{"compound": "AgS", "space_group": "Cmcm, orthorhombic", "method": "DFT-PBE", "volume [Å³/atom]": 22.5}
{"compound": "ScAu2In", "space_group": "Fm-3m", "method": "DFT-r2SCAN", "volume [Å³/atom]": 19.1, "expt.": "volume 18.73 Å³/atom (diffraction)"}
{"compound": "YNiSi", "space_group": "P-6m2, hexagonal", "method": "DFT-r2SCAN", "volume [Å³/atom]": 18.2}
{"compound": "Lu4Se3S", "space_group": "Pm-3m", "method": "DFT-r2SCAN", "volume [Å³/atom]": 21.4}
{"compound": "K2MoO4(CO2)", "space_group": "C2, monoclinic", "method": "DFT-PBEsol", "volume [Å³/atom]": 18.6}
{"compound": "AgAuI2", "space_group": "C2, monoclinic", "method": "DFT (LDA)", "volume [Å³/atom]": 28.8}
{"compound": "HfTi2", "space_group": "P6/mmm, hexagonal", "method": "DFT-PBEsol", "volume [Å³/atom]": 18.3}
{"compound": "NaIrS2", "space_group": "P-3m1", "method": "DFT-r2SCAN", "volume [Å³/atom]": 17.9}
{"compound": "MgAuIn", "space_group": "F-43m", "method": "DFT-r2SCAN", "volume [Å³/atom]": 22.4}
{"compound": "WCoB", "space_group": "Pnma, orthorhombic", "method": "DFT-r2SCAN", "volume [Å³/atom]": 10.1, "expt.": "volume 10.20 Å³/atom (diffraction)"}
{"compound": "Ba3Ag2", "space_group": "I4/mmm, tetragonal", "method": "DFT-r2SCAN", "volume [Å³/atom]": 39.9}
{"compound": "Ta4NiH5", "space_group": "Imm2, orthorhombic", "method": "DFT-r2SCAN", "volume [Å³/atom]": 9.6}
{"compound": "Ta2HSe4", "space_group": "R3m, rhombohedral", "method": "DFT-PBE", "volume [Å³/atom]": 21.8}
{"compound": "MoPd3Cu2H", "space_group": "Pmm2, orthorhombic", "method": "DFT-r2SCAN", "volume [Å³/atom]": 12.4}
{"compound": "TaCuGa", "space_group": "Cmcm, orthorhombic", "method": "DFT-r2SCAN", "volume [Å³/atom]": 14.2}
{"compound": "CaPtO2", "space_group": "P4/mmm, tetragonal", "method": "DFT-r2SCAN", "volume [Å³/atom]": 13.0}
{"compound": "LiTi2Zn2Al", "space_group": "P4/mmm, tetragonal", "method": "DFT-r2SCAN", "volume [Å³/atom]": 15.2}
{"compound": "Rb2SrHfO4", "space_group": "Pc", "method": "DFT-r2SCAN", "volume [Å³/atom]": 22.7}
{"compound": "γ-Ag3SI", "method": "DFT-r2SCAN", "volume [Å³/atom]": 23.6, "expt.": "volume 23.06 Å³/atom (diffraction)"}
{"compound": "KH3TeO4", "space_group": "P21", "method": "r²SCAN+rVV10", "volume [Å³/atom]": 13.4}
{"compound": "CdIBr", "space_group": "P6_3mc, hexagonal", "method": "r²SCAN+rVV10", "volume [Å³/atom]": 32.4}
{"compound": "KNaNb2O6", "space_group": "R3, rhombohedral", "method": "r²SCAN+rVV10", "volume [Å³/atom]": 12.5}
{"compound": "gamma′-Pt3Al", "method": "DFT-r2SCAN", "volume [Å³/atom]": 14.7}
{"compound": "CaSi2H4I2", "space_group": "Fmm2", "method": "rev-vdW-DF2", "volume [Å³/atom]": 21.2}
{"compound": "CaBeAsI", "space_group": "P-3m1", "method": "rev-vdW-DF2", "volume [Å³/atom]": 24.6}
{"compound": "CaPt3O4", "space_group": "Pm-3n, cubic", "method": "DFT-r2SCAN", "volume [Å³/atom]": 12.2}
{"compound": "LiCePd2P2", "space_group": "P-3m1", "method": "DFT-r2SCAN", "volume [Å³/atom]": 16.4}
{"compound": "TeBr2Cl2", "space_group": "P2/c, monoclinic", "method": "r²SCAN+rVV10", "volume [Å³/atom]": 31.9}
{"compound": "K2NbP2", "space_group": "Ibam, orthorhombic", "method": "r²SCAN+rVV10", "volume [Å³/atom]": 29.5}
{"compound": "NbSiB", "space_group": "Cmcm, orthorhombic", "method": "DFT-r2SCAN", "volume [Å³/atom]": 11.7}
{"compound": "Cd2BeO3", "space_group": "Cmc2_1, orthorhombic", "method": "DFT-HSE06", "volume [Å³/atom]": 12.1}
{"compound": "LiGeCl3", "space_group": "R-3, rhombohedral", "method": "DFT-r2SCAN", "volume [Å³/atom]": 24.6}